Within PBEsol+DMFT, orthorhombic hafnium niobium nitride (Hf₃NbN₄) (No. 69) is found to have a largest persistent d-electron local moment in the paramagnet of 0.130 μ_B, a max. instantaneous d moment of 1.607 μ_B and a quasiparticle mass enhancement of 1.069. GaSiO3 (P-31m) (+0.75% shear strain between [1-100] and [0001]) was studied in BLYP, where its computed lowest direct bandgap equals 3.105 eV. Within DFT (LDA), tetragonal magnesium indium selenide (MgIn₂Se₄) (No. 82) is found to have a formation energy of -0.71 eV atom⁻¹. Within PET-MAD-S 1.6 (machine-learned potential), tetragonal TaGeNi₁₂Ga₂ (No. 139) (-4.5% isotropic strain within the (001) plane) is found to have a strain energy of 46.43 meV/atom and an average in-plane stress (σxx + σyy)/2 (tensile > 0) of -16.14 GPa. Within OFR2, trigonal NbMo₂Si₃C₆ (No. 156) is found to have a mean density of states in a window of roughly ±0.4 eV centred on EF of 0.356 states/eV per atom. BaNiO3 (P63mc) (+2% biaxial strain in the (10-10) plane, other dimensions held) was studied in DFT (r2SCAN) (remark: doubtful), where its strain energy equals 6.868 meV/atom and its average in-plane stress (σxx + σyy)/2 (tensile > 0) equals 4.111 GPa. α-tin (+3% [001]/[110] shear strain) was studied in DFT (PBEsol), where its mean density of states in a window of roughly ±0.2 eV centred on EF equals 0.078 states/eV per atom, its strain energy equals 2.165 meV/atom and its σ_shear equals 0.719 GPa. Within DFT (PBEsol), monoclinic iron palladium platinum telluride (Fe₂PdPtTe₈) (No. 12) (+1% isotropic strain within the (001) plane) is found to have a net magnetic moment μ of 0.16 μB/atom. Within r2SCAN+D3(BJ), trigonal Zr₃STe₅ (No. 156) is found to have a mean atomic volume of 29.4 Å3/atom. hexagonal ditantalum nitride (No. 162) (+1.5% isotropic strain within the (0001) plane) was studied in DFT (LDA), where its mean atomic volume equals 13.1 Å3/atom. orthorhombic yttrium cobalt boride (YCo₂B₂) (No. 70) was studied in MACE-MPA-0 (machine-learned potential), where its mean atomic volume equals 12.1 Å3/atom. Measurements on YCo2B2 (I4/mmm) find a volume of 11.84 Å³/atom (diffraction). Within DFT (r2SCAN), tetragonal manganese mercury oxide (Mn₄HgO₅) (No. 87) (ferromagnetic (001) sheets with alternating magnetization) is found to have a net magnetic moment μ of 0.00 μB/atom. AtIBr2 (Cmc21) was studied in r2SCAN+D3(BJ), where its formation energy equals -0.40 eV atom⁻¹. orthorhombic Ir-Li-Al compound Ir₆LiAl₅ (No. 65) (ε_[001] = +1.5%, uniaxial) was studied in MS-PBEl, where its mean density of states in a window of roughly ±0.4 eV centred on EF equals 0.205 states/eV per atom. Within DFT (PBEsol), LiCa2AgCl6 (R3) (at 0.5 GPa) is found to have a median optical transition energy of 8.747 eV. NiAs-type IrSn (P63/mmc) was studied in DFT (r2SCAN), where its mean atomic volume equals 19.5 Å3/atom. Experimentally, it has a volume of 19.05 Å³/atom (diffraction).